| Compound | Symmetry | System | Functional | Remark | Result | observed |
|---|---|---|---|---|---|---|
| FeCoNi | - | (100) film, about 12 Å thick ({0001} on the underlying hexagonal axes) | DFT-LDA | - | cell length a 2.406 Å; lattice parameter b 4.197 Å; average nearest-neighbor distance 2.384 Å; vertical distance between the top and bottom atoms 9.907 Å | - |
| WC-type zirconium monotelluride | - | - | GGA-PBE | - | cell length a 3.795 Å; unit cell dimension c 3.890 Å | a = 3.764, c = 3.86 Å (295 K, powder X-ray diffraction) |
| Zn2Sn3O8 | P63mc, #186 | Bi_Zn center (6-fold site), sublattice concentration 1/4 | GGA-PBEsol | - | cell length a 6.330 Å; unit cell dimension c 10.18 Å; average distance from the impurity site to the 6 nearest atoms 2.413 Å; relative change in mean atomic volume 11.59 % | - |
| hafnium disulfide | - | I_S center in a sheet, sublattice concentration 1/24 | GGA-PBE | - | cell length a 3.647 Å; vertical distance between the top and bottom atoms 3.474 Å; average distance from the impurity site to the 3 nearest atoms 3.037 Å; change in the in-plane area per atom 0.243 % | - |
| BNbO4 | I41/amd | - | GGA-PBE | - | cell length a 6.283 Å; unit cell dimension c 5.510 Å | a = 6.214, c = 5.476 Å (diffraction) |
| L21 CrFe2Al | - | - | GGA-PBEsol | - | cell length a 5.597 Å | a = 5.805 Å (L2_1) |
| Ag5CuSn2 | Pm, #6 | - | GGA-PBEsol | - | cell length a 5.046 Å; lattice parameter b 4.705 Å; unit cell dimension c 5.895 Å; cell angle beta (conventional cell) 90.35 ° | - |
| sodium yttrium fluoride | R-3m, #166 | - | GGA-PBE | doubtful | cell length a 3.951 Å; unit cell dimension c 19.14 Å | - |
| SnPbGe2Se4 | Pm, #6 | Ga_Ge center (site 2 of 2), biaxially strained by +2.25% in the ordered crystal's own (001) plane, 1 out of 8 | rVV10 | - | cell length a 4.625 Å; lattice parameter b 4.242 Å; unit cell dimension c 11.47 Å; average distance from the impurity site to the 3 nearest atoms 2.794 Å; relative change in mean atomic volume -0.136 % | - |
| AlPb2TaO6 | Pmm2, #25 | - | GGA-PBEsol | - | cell length a 3.942 Å; lattice parameter b 7.814 Å; unit cell dimension c 3.945 Å | - |
| Li5TlIn | R3m, #160 | - | DFT-LDA | - | cell length a 4.559 Å; unit cell dimension c 19.78 Å | - |
| ZrTiSiGe | Pm, #6 | - | GGA-PBEsol | - | cell length a 5.199 Å; lattice parameter b 3.724 Å; unit cell dimension c 13.61 Å | - |